[r2SCAN+U] Lu2CuO4 (I4/mmm, #139): m_net per magnetic atom (spins free to rotate) = 0.00 Bohr magnetons
[r2SCAN] MgInO2 (R-3m, #166): formation enthalpy = -2.0 eV per atom
[r2SCAN] La2AlCr2N5 (P2_1/c, #14): atomic volume = 14 Å^3/atom
[r2SCAN] ScHfSi (Pmc21): atomic volume = 20 Å^3/atom
[r2SCAN+U] W2O5 (tungsten(V) oxide) (Cm, #8): atomic volume = 20 Å^3/atom
[G₀W₀@r2SCAN (with r2SCAN's spin-orbit coupling added)] AgNbO3 (silver metaniobate) (I4_1, #80): computed min. direct gap (G0W0, incl. SOC) = 3.83 eV, lowest direct bandgap relative to the fundamental bandgap (one-shot GW with spin-orbit interaction) = 0.40 eV
[r2SCAN] BeMoN2(0001) slab (R3m, #160) (remark: may be polar): surface formation energy = 2.3 J/m^2
[r2SCAN+U] AlCrO3(10-17) slab (R-3, #148): surface formation energy = 2.1 J/m^2
[r2SCAN] Mg4SnB2 (R-3m, #166): mass density = 3.32 g cm⁻³, decomposition energy (negative if stable) = 135 meV/atom, E_coh = 3.27 eV per atom, DOS at the Fermi level = 0.29 per eV per atom
[r2SCAN] C15 NbCo2 (Fd-3m): atomic volume = 13 Å^3/atom [experiment: volume = 12.95 Å³/atom (diffraction)]
[r2SCAN] MnNbN (P4/nmm), (110) surface: surface formation energy = 1.5 J/m^2
[r2SCAN+U] lammerite (cupric arsenate): shear modulus G = 50 GPa, elastic modulus (E) = 128 GPa
[r2SCAN+U] Rb13Fe17O32 (P1, #1): mass density = 4.01 g cm⁻³, decomposition energy (negative if stable) = 48 meV/atom
[r2SCAN] SrBeI4(101) slab (I4_1/a, #88): surface formation energy = 0.1 J/m^2
[AFQMC on cohesion (with the RPA's size correction)] Li4MoO5 (P-1): AFQMC cohesive energy = 4.92 eV per atom, relative correlation contribution to the cohesive energy = 46 %
[r2SCAN] CdGa2Sb2Te(010) slab (Imm2, #44): surface formation energy = 0.4 J/m^2